trigonal SnSi<sub>5</sub>C<sub>6</sub> (#156), biaxial ε<sub>∥</sub> = -3.6%, (10-10) plane
functional: GFN1-xTB (tight binding)
calculated smallest direct gap: 2.417 eV

monoclinic NbWS<sub>4</sub> (#8)
functional: rev-vdW-DF2
avg. NN distance at the S site (3 neighbors): 2.443 angstrom

monoclinic GaAlO<sub>3</sub>
functional: DFT-PBEsol
calculated VBM–CBM gap: 3.05 eV
experimental value: GaAlO3 (alloy, R-3c): band gap = 6.45 eV (film, XPS energy-loss onset)

monoclinic Pb<sub>2</sub>Se<sub>2</sub>VO<sub>8</sub>Cl (#4), under +2.25% shear between [010] and [100]
functional: RPBE
electron effective mass m*: 1.88 mₑ

monoclinic CuZn<sub>2</sub>O<sub>3</sub> (#8)
functional: SevenNet-0 (machine-learned potential)
Voigt–Reuss–Hill shear modulus: 26.81 GPa
isotropic Young's modulus in the Voigt–Reuss–Hill (VRH) scheme: 75.18 GPa
Poisson's ratio (Hill): 0.402
longitudinal wave velocity of the polycrystalline aggregate: 5.462 km s⁻¹
polycrystalline transverse sound velocity: 2.208 km s⁻¹
Debye temperature Θ<sub>D</sub> from the average sound velocity: 323.4 K

cubic TiO<sub>2</sub> (#227)
functional: PBEsol+U
calculated smallest direct gap: 3.537 eV
experimental value: TiO2 (anatase, I41/amd): smallest direct gap = 3.5 eV

zircon-type ScPO<sub>4</sub>, biaxial ε<sub>∥</sub> = +0.5%, (001) plane
functional: DFT-PBEsol
lowest Γ-point phonon frequency excluding acoustic modes (imaginary reported as negative): 122.5 cm^-1
ε<sub>∞</sub> (isotropic average): 3.829
mean long-wavelength refractive index: 1.957
optical birefringence (extraordinary minus ordinary): 0.146

Pb<sub>2</sub>SSe, atomically thin sheet, both in-plane lattice constants changed by +0.75%
functional: PBE0@PBE
calculated smallest direct gap: 2.360 eV

monoclinic ReMoO<sub>5</sub> (#9), at 2 GPa
functional: DFT-PBE
cell parameter a: 12.70 angstrom
cell parameter along the b axis: 4.825 angstrom
lattice parameter c: 5.413 angstrom
mass density: 7.401 g/cm³
average nearest-neighbour interatomic distance: 1.883 angstrom
min. Re–1NN distance: 1.840 angstrom

NaBCl4 (Cmcm)
functional: DFT-PBEsol
E<sub>f</sub>: -1.28 eV atom⁻¹

TiTa (Pmmn)
functional: DFT-PBE
cell parameter a: 2.777 angstrom
cell parameter along the b axis: 4.766 angstrom
lattice parameter c: 5.418 angstrom
mass density: 10.60 g/cm³
average nearest-neighbour interatomic distance: 2.777 angstrom

SnGe2Si2 (Cm), +1.5% biaxial strain in the (001) plane
functional: SevenNet-0 (machine-learned potential)
average volume per atom: 24.7 Å^3/atom

tetragonal CdSc<sub>2</sub>Te<sub>4</sub> (#82), -4.5% [001] uniaxial strain, lateral dimensions fixed
functional: DFT-PBE
remark: doubtful
hole effective mass m<sub>h</sub>* harmonically averaged over directions: 1.790 mₑ

tetragonal Pb<sub>3</sub>Zr<sub>2</sub>O<sub>7</sub> (#139)
functional: DFT-PBEsol
hole effective mass m<sub>h</sub>* harmonically averaged over directions: 0.527 mₑ

Ba2ZnMoO6 (Fm-3m), at 12 GPa
functional: DFT-PBEsol
lowest Γ-point phonon frequency excluding acoustic modes (imaginary reported as negative): 120.8 cm^-1
ε<sub>∞</sub> (isotropic average): 5.506
mean long-wavelength refractive index: 2.346
optical birefringence (extraordinary minus ordinary): 0.000

MgCd2Zn3Se6 (P31m), +2.4% uniaxial strain along [1-100], other dimensions held
functional: DFT-PBEsol
hole effective mass m<sub>h</sub>* harmonically averaged over directions: 0.275 mₑ

tetragonal MnFePtNi<sub>9</sub> (#99), biaxial ε<sub>∥</sub> = -1%, (110) plane
functional: SevenNet-0 (machine-learned potential)
strain energy E<sub>s</sub>: 2.087 meV/atom
avg. in-plane stress (+ = tension): -2.931 GPa

tetragonal Ru<sub>2</sub>Co<sub>2</sub>Cu<sub>3</sub>Al<sub>7</sub> (#99), at 6 GPa
functional: DFT-PBE
relative change in volume ΔV/V<sub>0</sub>: -3.602 %

Zr2Ti2NbN5 (C2/m), -2% biaxial strain in the (001) plane
functional: DFT-PBEsol
average volume per atom: 10.3 Å^3/atom

orthorhombic Ga<sub>2</sub>AlSb<sub>3</sub> (#44), [100] axis strained uniaxially by +2%
functional: DFT (LDA)
remark: doubtful: the gap is so narrow that the bands may be crossed or inverted
calculated smallest direct gap: 0.040 eV

rhombohedral Zr<sub>5</sub>CN<sub>4</sub> (#166)
functional: PET-OMat-S (machine-learned potential)
Voigt–Reuss–Hill shear modulus: 136.7 GPa
isotropic Young's modulus in the Voigt–Reuss–Hill (VRH) scheme: 342.8 GPa
elastic stiffness c11: 410.2 GPa
elastic stiffness c12: 135.4 GPa
elastic stiffness c13: 153.9 GPa
elastic stiffness c33: 381.7 GPa

rhombohedral Zn<sub>3</sub>TeO<sub>6</sub> (#146), biaxial ε<sub>∥</sub> = -1.2%, (0001) plane
functional: DFT-PBEsol
average volume per atom: 10.6 Å^3/atom
experimental value: unstrained Zn3TeO6 (C2/c): volume = 11.32 Å³/atom (293 K, diffraction)

hexagonal TaWS<sub>2</sub>Se<sub>2</sub> (#187)
functional: LDA+SOC
density of states N(E) averaged over approximately E<sub>F</sub> ± 0.2 eV: 0.416 states/eV per atom

PdSi (Pmmn)
functional: PET-OMAD-S (machine-learned potential)
E<sub>f</sub>: -0.53 eV atom⁻¹
experimental value: PdSi (Pnma): formation enthalpy = -57.8 kJ/mol

MgZnO2 (P3m1), +2% biaxial strain in the (0001) plane, other dimensions held
functional: DFT-PBEsol
calculated VBM–CBM gap: 1.56 eV
experimental value: MgZnO2 (alloy, P63mc): band gap = 4.5 eV (film)

tetragonal Ba<sub>2</sub>F<sub>2</sub>ClI (#99), [110] axis strained uniaxially by +0.5%
functional: DFT (LDA)
average volume per atom: 24.5 Å^3/atom

MgLu2S4 (Fd-3m), started as I41/amd
functional: PBE+D3
remark: doubtful: it includes the strain energy of another functional's geometry
E<sub>f</sub>: -2.01 eV atom⁻¹

demicheleite-(Br) (BiSBr) (Pnma), +3.6% uniaxial strain along [010]
functional: DFT (LDA)
remark: doubtful
hole effective mass m<sub>h</sub>* harmonically averaged over directions: 1.434 mₑ

tetragonal KLiTe (#129), (001) plane strained biaxially by +3%, remaining dimensions unchanged
functional: DFT-PBEsol
average nearest-neighbour interatomic distance: 3.099 angstrom
min. Li–1NN distance: 2.881 angstrom
maximum first-shell Li–neighbour separation r<sub>max</sub>: 2.881 angstrom

monoclinic CSi<sub>3</sub>O<sub>8</sub> (#12)
functional: SCAN
electron effective mass m*: 0.73 mₑ

CrNb2CN2 (Immm), +3.6% biaxial strain in the (001) plane
functional: DFT-PBEsol
average volume per atom: 10.5 Å^3/atom

Zn3Al2SnO8 (Cm)
functional: r2SCAN+D3(BJ)
electron effective mass m*: 0.30 mₑ